Simulation summary

We ran MS0 on NpCl3 (space group P63/m) (+1% uniaxial strain along [0001]) and found that its magnetization M is 1.0 μ_B/atom.
When La₂CrRu₃P₄ (space group P4̄m2, #115) is calculated with optB88-vdW, the magnetization M is 0.3 μ_B/atom.
When Zr₄CrN₅ (space group R3̄m, #166) (+3.6% uniaxial strain along [0001]) is calculated with TASK, the magnetization M is 0.2 μ_B/atom.
When Sr₃CuMoO₆ (space group C2/c, #15) is calculated with HSE06 hybrid DFT, the magnetization M is 0.1 μ_B/atom.
We ran WC on Y3CoZn2 (space group P4/mmm) and found that its magnetization M is 0.1 μ_B/atom.
In experiments on unstrained CrFeCoGe (F-43m), the saturation moment per atom is 0.7625 μB (polycrystal, 1.8 K, VSM). We ran SCAN+rVV10 on quaternary Heusler CrFeCoGe (-1.6% biaxial strain in the (001) plane) (remark: doubtful: the cells may be in different spin or electronic states, so their differences needn't come from the stated change) and found that its magnetization M is 0.8 μ_B/atom.
When VFeCoGa (space group F4̄3m, #216) is calculated with DFT (PBEsol), the magnetization M is 0.2 μ_B/atom.
We ran r2SCAN+D3(BJ) on Hf₃VS₂Se₆ (space group P3m1, #156) and found that its magnetization M is 0.1 μ_B/atom.
When AlB2-type CrB₂ (space group P6/mmm, #191) (+1% biaxial strain in the (0001) plane) is calculated with r2SCAN meta-GGA, the magnetization M is 0.7 μ_B/atom.
We ran HSE12s on LaCrCl₂F₄ (space group I4/mmm, #139) and found that its magnetization M is 0.4 μ_B/atom.
When IrCo₅Ag₂ (space group Amm2, #38) (-0.5% uniaxial strain along [001]) is calculated with HISS, the magnetization M is 1.3 μ_B/atom.
We ran DFT (PBEsol) on Hf2TiO5 (space group Cmc21) (at 8 GPa) and found that its magnetization M is 0.1 μ_B/atom.
When SrCuMn2F8 (space group Cmmm) (on the lattice of SrCuFe2F8) is calculated with r2SCAN meta-GGA (remark: doubtful), the magnetization M is 0.8 μ_B/atom.
We ran DFT (PBEsol) on K₂FeSe₂O₆ (space group R3̄m, #166) and found that its magnetization M is 0.4 μ_B/atom.
When FeNb₂S₆ (space group Cm, #8) (Cm order with 56% unlike pairs) is calculated with DFT (PBEsol), the magnetization M is 0.1 μ_B/atom.
When MgCrRh2 (space group P4/mmm) is calculated with r2SCAN-L, the magnetization M is 0.6 μ_B/atom.
When CoCuO4 (space group I41md) (at 12 GPa) is calculated with DFT (PBEsol), the magnetization M is 0.3 μ_B/atom.
When UPt₂Ge₂ (space group P4/nmm, #129) is calculated with PBEsol+SOC, the magnetization M is 0.3 μ_B/atom.
When CsInVCl₆ (space group P312, #149) (spins up-down-up-down) is calculated with DFT (PBEsol), the magnetization M is 0.0 μ_B/atom.
We ran r2SCAN meta-GGA on ZrCo₄Cu (space group F4̄3m, #216) (spins tetrahedral) and found that its magnetization M is 0.0 μ_B/atom.
We ran DFT-LDA on UNi₂Ge₂ (space group I4/mmm, #139) (+1% biaxial strain in the (100) plane) and found that its magnetization M is 0.0 μ_B/atom.
When Fe₃Pt₂Pd₅ (space group P4/mmm, #123) is calculated with WC, the magnetization M is 1.1 μ_B/atom.
We ran PBEsol+SOC on Mn₂RuAuSb₂ (space group P4̄m2, #115) (+3% uniaxial strain along [110], other dimensions held) and found that its magnetization M is 1.2 μ_B/atom.
We ran DFT (PBEsol) on Mo2Ru7Co3 (space group Pm) (+2.25% shear strain between [100] and [010]) and found that its magnetization M is 0.0 μ_B/atom.
When CsTlRuBr₆ (space group F4̄3m, #216) is calculated with DFT (PBEsol), the magnetization M is 0.2 μ_B/atom.
We ran HISS on W₂TiVO₈ (space group Cmmm, #65) (remark: not the ground state) and found that its magnetization M is 0.2 μ_B/atom.
When FeNi₅ (space group Cmmm, #65) (+1.5% uniaxial strain along [001]) is calculated with DFT (PBEsol), the magnetization M is 1.0 μ_B/atom.
We ran vdW-DF-cx on Ba₃IrO₆ (space group C2/m, #12) (-1.2% biaxial strain in the (010) plane) and found that its magnetization M is 0.3 μ_B/atom.
When RhNi₃Cu₄ (space group I4/mmm, #139) (at 20 GPa) is calculated with vdW-DF, the magnetization M is 0.1 μ_B/atom.
We ran mBEEF on Co₂Pt (space group Cmcm, #63) (spins parallel) and found that its magnetization M is 1.4 μ_B/atom.
We ran DFT-LDA on NiCO₅ (space group P1, #1) (spins up-down-up-down) and found that its magnetization M is 0.0 μ_B/atom.
We ran r2SCAN meta-GGA on NbMn₈Fe₃ (space group P3m1, #156) (remark: doubtful: it relaxed to a cell whose proportions differ from the given one's by over 8%) and found that its magnetization M is 1.7 μ_B/atom.